First-principles data

ScIn$_{2}$GaN$_{4}$ (scandium indium gallium nitride) in C2/m, No. 12 | MS0 | volume 11.6 Å³/atom
Rh-Cu-Al compound RhCu$_{4}$Al$_{5}$ in P4/m, No. 83 | OFR2 | volume 12.9 Å³/atom
Mg2Cd2SeS3 in Imm2 | PET-OMAD-S (machine-learned potential) | volume 19.4 Å³/atom
InAsS in P2$_{1}$/m, No. 11 | GGA-PBEsol | volume 21.3 Å³/atom
Al$_{5}$P$_{3}$Sb$_{2}$ in Imm2, No. 44 | PET-OMAD-S (machine-learned potential) | volume 23.5 Å³/atom
Ta$_{2}$CN in P3m1, No. 156 | GGA-PBEsol | volume 13.3 Å³/atom
Rb$_{2}$Sr$_{2}$AsSb in P4mm, No. 99 | HSE | volume 43.0 Å³/atom
Y-Ni-Al compound Y$_{3}$NiAl$_{4}$ in Im-3m, No. 229 | PET-OMAD-S (machine-learned potential) | volume 20.3 Å³/atom
V-Cu compound V$_{5}$Cu in Cmmm, No. 65 | r²SCAN | volume 13.0 Å³/atom
Si$_{2}$ZrTiO$_{8}$ in Cmm2, No. 35 | HSE | volume 9.6 Å³/atom
MoNi2 in Fd-3m | r²SCAN-L | volume 12.1 Å³/atom
beta-silicon nitride, -1.5% [11-20] uniaxial strain | MS1 | volume 10.4 Å³/atom; vs observed: unstrained Si3N4 (P63/m): volume = 10.39 Å³/atom (150 K, diffraction)
Hg$_{2}$Cd$_{3}$S$_{4}$Se in R3m, No. 160, (0001) biaxial strain, ε = +2% | HSE | volume 27.0 Å³/atom
CsLi2Cl3 in Immm | r²SCAN0+SOC | volume 24.1 Å³/atom
Rb$_{5}$KSOTe in P4mm, No. 99 | SevenNet-l3i5 (machine-learned potential) | volume 46.2 Å³/atom
Ca3BPO3 in P63/mmc | r²SCAN | volume 16.4 Å³/atom
RuPtAgAl in F-43m | TM | volume 14.7 Å³/atom
Nb-Rh compound NbRh$_{3}$ in Pm-3m, No. 221 | HSEsol | volume 13.9 Å³/atom; vs observed: volume = 14.43 Å³/atom (diffraction)
CsK2ScP2O8 in P-3m1, -1.2% uniaxial strain along [11-20] | HSEsol | volume 14.3 Å³/atom; vs observed: unstrained CsK2ScP2O8 (P-3m1): volume = 14.72 Å³/atom (293 K, diffraction)
MgHgO$_{2}$ (magnesium mercury oxide) in R-3m, No. 166 | GGA-PBEsol | volume 13.3 Å³/atom
LuScSi in I4/mmm | GGA-PBEsol | volume 21.0 Å³/atom
In2Ga2P3As in R3m | GGA-PBEsol | volume 23.4 Å³/atom
ThSe$_{2}$Cl$_{2}$ in C2/m, No. 12, (001) biaxial strain, ε = -3% | MACE-MPA-0+D3(BJ) (machine-learned potential) | volume 27.7 Å³/atom
SnSe2 in R-3m | DFT-LDA | volume 25.0 Å³/atom; vs observed: SnSe2 (P-3m1): volume = 25.64 Å³/atom (diffraction)